Calculated properties

[DFT-r2SCAN] Nb2Mo5 (I4/mmm): c33 = 433.6 GPa, c44 = 85.79 GPa, ν_H = 0.312, v_L (polycrystal) = 6.288 km s⁻¹, aggregate shear-wave velocity V_S = 3.289 km s⁻¹, Debye temperature from elastic constants = 432.6 K
[MACE-MPA-0+D3(BJ) (machine-learned potential)] SiSe2 (P-3m1, no. 164), ε_[11-20] = -1%, uniaxial: cell volume per atom = 21 A^3/atom [experiment: unstrained SiSe2 (Ibam): volume 28.25 Å³/atom (diffraction)]
[PBEsol+DMFT] TaMo2B2 (P4/mbm, no. 127): computed band-gap energy = 0.0 eV
[DFT-HSE06] Pd2AuIn (P4/mmm, no. 123): N(E) within ~0.2 eV of E_F = 0.143 states/eV per atom, Hill shear modulus = 56.02 GPa, VRH Young's modulus = 149.1 GPa, c11 = 201.3 GPa, c12 = 110.2 GPa, c13 = 125.7 GPa
[PBEsol+DMFT] MnRh2Pt6 (C2/m, no. 12) (remark: not the ground state): largest long-lived d-shell local moment in the paramagnetic state = 3.750 Bohr magnetons, largest unscreened (instantaneous) d-shell local moment = 3.889 Bohr magnetons
[DFT-PBEsol] NiCuPt (Imma), at 4.5 GPa: cell volume per atom = 12 A^3/atom
[DFT-r2SCAN] Mg2Zn4Se5Te (Cm), +2% biaxial strain in the (100) plane, other dimensions held: electron effective mass m* = 0.15 m_e
[MACE-MPA-0 (machine-learned potential)] Hf4CrAlN2 (P-6m2): bulk modulus K = 128 GPa
[HSEsol] Ta2RuC (P63/mmc, no. 194), at p = 15 GPa: computed band-gap energy = 0.0 eV
[DFT-HSE06] VPt2S6 (R-3, no. 148), FM ordering (remark: doubtful: the run may have ended in a false, metastable or unconverged electronic or spin state): magnetic moment = 0.2 μB per atom
[rVV10] C7H10O5 (P1, no. 1), at p = 2 GPa (remark: without LO-TO splitting): top zone-centre optical mode = 3090 1/cm
[DFT-PBEsol] α-Gd: magnetic moment = 7.6 μB per atom [experiment: saturation moment per atom 7.55 μB (0 K)]
[r²SCAN-L] Y3ScIn4 (Im-3m, no. 229): N(E) within ~0.2 eV of E_F = 0.533 states/eV per atom
[DFT-HSE06] MnPd5 (Amm2, no. 38), +1.5% strain along [100], no Poisson relaxation: computed band-gap energy = 0.0 eV
[DFT-r2SCAN] triclinic Mg2V2O7, (001) plane strained biaxially by +1.5% (remark: doubtful): hole conductivity effective mass (directional harmonic mean) = 2.664 m_e
[DFT-PBEsol] Ga (Pa-3, no. 205) (remark: doubtful): N(E) within ~0.2 eV of E_F = 0.370 states/eV per atom